Computed values

Task: estimate the r2SCAN+SOC result for SnBiAgSe3 [P21/m, #11].
Answer: Eg (r2SCAN+SOC) 0.72 eV

Q: What does r2SCAN+SOC give for GeTe2O6 [P21/c, #14]?
A: The Eg (r2SCAN+SOC) is 4.39 eV.

Task: estimate the r2SCAN+SOC result for Al2GaInBr8 [P-3m1, #164].
Answer: Eg (r2SCAN+SOC) 3.19 eV

Task: estimate the r2SCAN+SOC result for AgKCsP [P21/m, #11].
Answer: Eg (r2SCAN+SOC) 1.34 eV

Task: estimate the r2SCAN+SOC result for Hg3Na2S4 [Pbca, #61].
Answer: Eg (r2SCAN+SOC) 1.67 eV

Q: What does r2SCAN+SOC give for CH3NH3SnI3 [Pm]?
A: The Eg (r2SCAN+SOC) is 0.27 eV.

Task: estimate the r2SCAN+SOC result for ZrZnBa2Se5 [Cmc21, #36].
Answer: Eg (r2SCAN+SOC) 0.79 eV

Q: What does r2SCAN+SOC give for BiCeNSe2 [P4/nmm, #129]?
A: The Eg (r2SCAN+SOC) is 0.18 eV.

Q: What does r2SCAN+SOC give for Ti2PS10 [P21212, #18]?
A: The Eg (r2SCAN+SOC) is 0.94 eV.

Q: What does r2SCAN+SOC give for FrK2ScP2O8 [P-3m1, #164]?
A: The Eg (r2SCAN+SOC) is 4.75 eV.

Q: What does r2SCAN+SOC give for NaAg2(HF2)F2 [Fmm2]?
A: The Eg (r2SCAN+SOC) is 1.16 eV.

Q: What does r2SCAN+SOC give for HfCdCs2S4 [Fddd, #70]?
A: The Eg (r2SCAN+SOC) is 3.49 eV.

Q: What does r2SCAN+SOC give for C13H16O4 [P-1]?
A: The Eg (r2SCAN+SOC) is 2.92 eV.

Q: What does r2SCAN+SOC give for Au2ZnF8 [C2/m, #12]?
A: The Eg (r2SCAN+SOC) is 1.91 eV.

Task: estimate the r2SCAN+SOC result for AuSrSbTe3 [P21/m, #11].
Answer: Eg (r2SCAN+SOC) 0.40 eV

Task: estimate the r2SCAN+SOC result for SnMgAg2S4 [P-42m, #111].
Answer: Eg (r2SCAN+SOC) 0.92 eV

Task: estimate the r2SCAN+SOC result for AlCuBr3Cl [P1, #1].
Answer: Eg (r2SCAN+SOC) 2.97 eV
In experiments on AlCuBr3Cl (alloy, P-42c), the optical gap is 4.39 eV (diffuse reflectance onset).

Task: estimate the r2SCAN+SOC result for C11H12O5 [Cc, #9].
Answer: Eg (r2SCAN+SOC) 3.85 eV

Task: estimate the r2SCAN+SOC result for C14H15N3O4S [P-1].
Answer: Eg (r2SCAN+SOC) 1.87 eV

Task: estimate the r2SCAN+SOC result for AgHg2Br5 [Cm].
Answer: Eg (r2SCAN+SOC) 1.23 eV

Q: What does r2SCAN+SOC give for CBTS [P3121, #152]?
A: The Eg (r2SCAN+SOC) is 0.74 eV.
Experiment gives it a band gap of 1.96 eV (powder, 295 K, diffuse reflectance).

Task: estimate the r2SCAN+SOC result for Na2CuAs [Cmcm].
Answer: Eg (r2SCAN+SOC) 0.85 eV

Task: estimate the r2SCAN+SOC result for IrHCl4 [C2/c, #15].
Answer: Eg (r2SCAN+SOC) 2.22 eV

Task: estimate the r2SCAN+SOC result for Sb3SeBr4Cl3 [P3m1, #156].
Answer: Eg (r2SCAN+SOC) 1.92 eV